{"compound": "monoclinic Ba₂H₆Zn", "space_group": "No. 5", "method": "HSE06", "theoretical band gap [eV]": 3.46}
{"compound": "monoclinic Br₂Cl₂Se₄W₃", "space_group": "No. 8", "method": "HSE06", "theoretical band gap [eV]": 1.50}
{"compound": "triclinic ITaTe₄", "space_group": "No. 2", "method": "r2SCAN+rVV10", "volume [Å³ per atom]": 32.7}
{"compound": "monoclinic CrKMnS₄", "space_group": "No. 11", "method": "PBE", "density [g/cm³]": 2.92, "energy above competing phases [meV/atom]": -49, "cohesive energy [eV/atom]": 3.88}
{"compound": "orthorhombic F₇Ni₂", "space_group": "No. 74", "method": "r2SCAN+U", "theoretical band gap [eV]": 0.00}
{"compound": "monoclinic ClF₂Na", "space_group": "No. 12", "method": "r2SCAN", "shear modulus [GPa]": 8.3, "Young's modulus [GPa]": 23}
{"compound": "monoclinic CoGeLi₂O₄", "space_group": "No. 7", "method": "r2SCAN+U", "largest atomic moment [μB]": 2.50, "magnetisation [T]": 0.00, "lead of parallel spins over the best other order [meV per magnetic atom]": -2}
{"compound": "monoclinic AgAuI₆K₂", "space_group": "No. 12", "method": "r2SCAN with spin-orbit coupling", "spin splitting at the valence edge in r2SCAN [meV]": 0.000, "Rashba coefficient of the valence edge in r2SCAN [eV Å]": 0.00, "spin splitting at the conduction edge in r2SCAN [meV]": 0.000, "Rashba coefficient of the conduction edge in r2SCAN [eV Å]": 0.00, "valley splitting of the valence edge in r2SCAN [meV]": 0.000}
{"compound": "tetragonal GaKO₂", "space_group": "No. 122", "method": "r2SCAN+U", "volume [Å³ per atom]": 15.1, "lab value": "GaKO2 (Pbca): volume = 15.07 Å³/atom (diffraction)"}
{"compound": "double perovskite Cs2AgInBr6", "space_group": "Fm-3m", "method": "HSE06", "theoretical least direct gap [eV]": 1.18, "lab value": "optical gap = 2.36 eV (powder, diffuse reflectance)"}
{"compound": "K2LiSb", "space_group": "Cmcm", "method": "an optimally tuned hybrid (PBE-based, with a spin-orbit correction)", "theoretical excess of the least direct gap over the band gap, by the optimally tuned hybrid [eV]": 0.10}
{"compound": "delafossite AgN₂Ta", "method": "r2SCAN+rVV10", "volume [Å³ per atom]": 13.3}
{"compound": "hexagonal RuSn₄Ti", "space_group": "No. 180", "method": "r2SCAN", "volume [Å³ per atom]": 20.6}
{"compound": "KAlO2", "space_group": "I-42d", "method": "an optimally tuned hybrid (PBE-based)", "theoretical excess of the least direct gap over the band gap, by the optimally tuned hybrid [eV]": 0.00, "tuned share of exact exchange at short range [%]": 34.9, "spread of the Wannier function that it's tuned on [Å²]": 2.25}
{"compound": "hexagonal FeInO₃", "space_group": "No. 194", "method": "r2SCAN+U", "net magnetic moment [μB per atom]": 0.00}
{"compound": "Lu4Hf4Ni2Al9", "space_group": "P-6m2", "method": "r2SCAN", "net magnetic moment [μB per atom]": 0.03}
{"compound": "hexagonal Co₄IrNi", "space_group": "No. 174", "method": "r2SCAN", "density [g/cm³]": 11.84, "energy above competing phases [meV/atom]": 3, "cohesive energy [eV/atom]": 5.13, "states at Fermi level [per eV per atom]": 0.75}
{"compound": "rhombohedral AsSbSeTe₂", "space_group": "No. 160", "method": "HSE06", "theoretical least direct gap [eV]": 0.66}
{"compound": "orthorhombic CoNa₂S₂", "space_group": "No. 72", "method": "PBE", "density [g/cm³]": 2.76, "energy above competing phases [meV/atom]": 85, "cohesive energy [eV/atom]": 3.42}
{"compound": "SbSiI7", "space_group": "P63", "method": "r2SCAN+rVV10", "net magnetic moment [μB per atom]": 0.00}
{"compound": "tetragonal BaGa₂Se₄", "space_group": "No. 125", "method": "r2SCAN", "density [g/cm³]": 4.81, "cohesive energy [eV/atom]": 3.83, "lab value": "BaGa2Se4 (SrAl2Se4 type, Cccm): density = 4.78 g/cm³ (directly measured density)"}
{"compound": "monoclinic Cs₂FeO₄Sc", "space_group": "No. 7", "method": "r2SCAN+U", "formation energy [eV per atom]": -2.36}
{"compound": "MnNp2O6", "space_group": "Immm", "method": "r2SCAN+U", "net magnetic moment [μB per atom]": 0.00}
{"compound": "α-B₂Mo", "method": "r2SCAN", "theoretical band gap [eV]": 0.00, "lab value": "band gap = 0 eV (hexagonal, metallic, no gap)"}